Simulation summary

With r2SCAN, we obtain for Ni3CuCs4As4 (space group P1) a volume of 30.6 Å³ per atom.

With r2SCAN, we obtain for the (10-10) facet of AgCo (space group P-3m1) (film thickness 9.3 Å) a mean distance to the nearest neighbour of 2.529 Å, a distance between the film's outermost nuclei of 8.141 Å and a shortest distance between two atoms of 2.345 Å.

With PBEsol, we obtain for Er substituting for Y in Y2HfP3 (space group P-3m1) (1 in 8) a density of states within about 0.4 eV of the Fermi level of 0.462 states/eV per atom, a spin polarisation near the Fermi level of -47.03 %, a net spin moment of the cell of 2.507 μB and a largest spin moment on one atom of 2.538 μB.

Calculations on the v_Ir[0] defect in IrBa2O6 (space group P63mc) (vs. pure elements, 54 atoms/cell) with r²SCAN+SOC (remark: doubtful: it includes the strain energy of another functional's geometry) yield a formation energy of 10.77 eV.

With vdW-DF-cx, we obtain for the (1 1 0) facet of CuNi3 (space group P4/mmm) (film thickness 8.7 Å) (remark: doubtful: it includes the strain energy of another functional's geometry) a surface energy of 2.82 J/m².

Calculations on the (100) surface of CeFe2P2 (space group I4/mmm) (3.8 Å film) with HSE06 yield a work function of 4.69 eV.

With r²SCAN+D3(BJ), we obtain for the v_Zn[0] defect in ZnMgLi2N2 (space group R3m) (vs. pure elements, 24 atoms/cell) (remark: doubtful: it includes the strain energy of another functional's geometry) a formation energy of 3.23 eV.

With r²SCAN+rVV10, we obtain for the (1 0 0) facet of FeCd4OSe4 (space group I-4) (film thickness 18.1 Å) a work function of 5.05 eV.

With PBEsol, we obtain for YPtAs (space group P63/mmc) a density of states within about 0.4 eV of the Fermi level of 0.278 states/eV per atom.

Calculations on a 2D sheet of Bi3Se4 (space group R-3m) (2 monolayers) with rev-vdW-DF2 yield a density of states within about 0.2 eV of the Fermi level of 0.368 states/eV per atom.

Calculations on Hf substituting for In (6-fold site) in Pt2In3 (space group P-3m1) (1 in 18) with HSE06 yield a density of states within about 0.4 eV of the Fermi level of 0.233 states/eV per atom.

With r2SCAN, we obtain for In substituting for Au (site 2 of 5) in Au12Ag3Al (space group P4/mmm) (1 in 24) a lattice constant a of 4.211 Å, a lattice constant c of 15.71 Å, a mean distance from the doped site to its 12 nearest neighbours of 2.873 Å and a change in volume per atom of 0.850 %.

Calculations on MoTiC2 (space group R3m) with r2SCAN yield a lattice constant a of 3.005 Å and a lattice constant c of 15.75 Å.

Calculations on the v_Ti[0] defect (site 2 of 3) in Ti3NbHfC5 (space group I4mm) (50-atom host supercell) with r2SCAN yield a mean outward shift of the defect site's first shell of neighbours of 0.085 Å and a largest shift of a host atom of 0.102 Å.

Calculations on the (1 1 0) facet of Rh3Ir7 (space group C2/m) (film thickness 11.0 Å) with OFR2 yield a density of states within about 0.2 eV of the Fermi level of 1.228 states/eV per atom.

Calculations on the (0001) surface of Ti3Mo2 (space group R-3m) (4.6 Å film) with N12 (remark: doubtful: it includes the strain energy of another functional's geometry) yield a surface energy of 2.35 J/m².

Calculations on the (1 0 0) facet of Cu3NiPt2 (space group C2/m) (film thickness 11.7 Å) with r2SCAN yield a surface energy of 2.08 J/m².

With PBEsol+DMFT, we obtain for AlCr5 (space group P4/mmm) a largest lasting moment of a d shell in the paramagnet of 1.114 μB, a largest instantaneous moment of a d shell of 2.362 μB and a mass enhancement of the quasiparticles of 1.971.

With SCAN, we obtain for Sr2Ba2O3 (space group Cmm2) (remark: doubtful: it includes the strain energy of another functional's geometry) an energy of mixing from Ba4O3 and Sr4O3 in the P-43m structure of 10.83 meV/atom.

With r²SCAN-L, we obtain for the Cl_S defect (site 2 of 3) in CuLa3GeS7 (space group P63) (1/14 substitution) (remark: doubtful: it includes the strain energy of another functional's geometry) a substitution energy of 0.70 eV.

Calculations on CrUO4 (space group P21/c) with MS-PBEl yield a largest spin moment on one atom of 2.793 μB.

With HISS, we obtain for Zn3HgSTe3 (space group Amm2) a theoretical band gap of 1.29 eV.

Calculations on the S_Se defect in RhLa2Se (space group R-3m) (1/7 substitution) with PET-MAD-S 1.6 (machine-learned potential) yield a substitution energy of -0.29 eV.

With r2SCAN, we obtain for a neutral Ge interstitial in Sr2AgGe2 (space group C2/m) (30-atom cell) a density of states within about 0.4 eV of the Fermi level of 0.315 states/eV per atom.

With TASK, we obtain for Co (space group Fm-3m) a density of states within about 0.4 eV of the Fermi level of 0.857 states/eV per atom, a spin polarisation near the Fermi level of -73.62 % and a largest spin moment on one atom of 1.836 μB. Experiment gives Co (cubic close-packed (fcc), nanocrystalline, Fm-3m) an ordered moment of 1.8 μB (film, 21.6 nm, for Co, 300 K, SQUID magnetometry).

Calculations on Ca6SeTe5 (space group C2/m) with HSE06 yield a formation energy of -1.89 eV per atom.

With PBEsol, we obtain for the (10-10) surface of MgZn2O3 (space group P-3m1) (10.4 Å film) an ionization potential of 5.23 eV.

With LDA, we obtain for RbBrF6 (space group R-3m) a theoretical band gap of 4.13 eV.

With r2SCAN, we obtain for the Pd_Zn[0] defect (14-fold site) in SnGaZn2Pd4 (space group P4/mmm) (32-atom host supercell) a mean outward shift of the defect site's first shell of neighbours of 0.028 Å and a largest shift of a host atom of 0.208 Å.

Calculations on PdP2S6 (space group C2) with PBEsol+DMFT yield a largest lasting moment of a d shell in the paramagnet of 0.033 μB and a largest instantaneous moment of a d shell of 0.991 μB.

Calculations on MgTe (space group Pmmn) with HSE06 yield a formation energy of -0.98 eV per atom. Experiment gives MgTe (phase not stated) a formation enthalpy of -209.3 kJ/mol (298.15 K).

With r²SCAN+D3(BJ), we obtain for a 2D sheet of SnVHf2Se8 (space group P2/m) (2 monolayers) (remark: not the ground state) an ionization potential of 5.93 eV.